Calculated properties

We ran r2SCAN on Pb3ZnSe3Te [Pm] and found that its theoretical band gap is 1.08 eV. When tetragonal Co3AgCu3 [#107] is calculated with PBEsol+DMFT, the largest lasting moment of a d shell in the paramagnet is 0.956 μB, the largest instantaneous moment of a d shell is 1.650 μB and the mass enhancement of the quasiparticles is 2.597. We ran LDA on monoclinic Pb6S3SeTe2 [#8] (remark: doubtful: it includes the strain energy of another functional's geometry) and found that its formation energy is -0.39 eV per atom. When tetragonal Mo2Co5NiAl4 [#139] is calculated with EAM (force field) (remark: doubtful: it relaxed to a cell whose proportions differ from the given one's by over 8%), the bulk modulus is 110 GPa. We ran r2SCAN on ilmenite-type ZnSnO3 [R-3] (+0.5% uniaxial strain along [0001]) and found that its volume is 11.5 Å³ per atom. When tetragonal BaCrO4 [#88] (-1.5% axial strain in the [100] direction) is calculated with PBEsol, the volume is 15.2 Å³ per atom. In experiments on unstrained BaCrO4 (Pnma), the volume is 15.38 Å³/atom (diffraction). We ran LDA on YSiO [R-3m] and found that its electron effective mass is 0.66 electron masses. We ran TASK on trigonal Sr3HfMn2O9 [#164] (remark: doubtful) and found that its electron effective mass is 0.65 electron masses.